DFT results

r2SCAN0 run on SbP5 (space group Cm) finished: computed minimum direct band gap = 1.557 eV
M08-HX run on Hg3K3Rb3Te2Se (space group Imm2), at a pressure of 4 GPa finished: computed minimum direct band gap = 4.633 eV
DD-RSH-CAM run on PtRb2S2 (space group Immm) finished: computed minimum direct band gap = 3.821 eV
HSE12s run on InRu2Ta (space group Fm-3m) (remark: doubtful) finished: computed minimum direct band gap = 0.630 eV
r²SCAN run on RbLiWO4 (space group I-4) finished: computed minimum direct band gap = 5.529 eV
MS2 run on GeH4 (space group C2/c), at a pressure of 8 GPa finished: computed minimum direct band gap = 5.405 eV
r²SCAN run on VAlO4 (space group C2/m) finished: computed minimum direct band gap = 2.753 eV
PBE0+SOC run on Sr2TeI2 (space group R-3m) finished: computed minimum direct band gap = 4.694 eV
LDA run on LiCsTe (space group P4/nmm) finished: computed minimum direct band gap = 2.055 eV
HSE run on TaPtGa (space group F-43m), -2% uniaxial strain along [110] finished: computed minimum direct band gap = 1.372 eV
HSE run on ordered Mg0.25Zn0.75Te (space group P-43m), biaxially strained by -3% in the (110) plane finished: computed minimum direct band gap = 2.249 eV [experiment: unstrained Mg0.25Zn0.75Te (alloy, F-43m): band gap = 2.4 eV (UV-vis-NIR transmittance)]
optB88-vdW+U run on Zn2Pb3S5 (space group R3m) finished: computed minimum direct band gap = 1.220 eV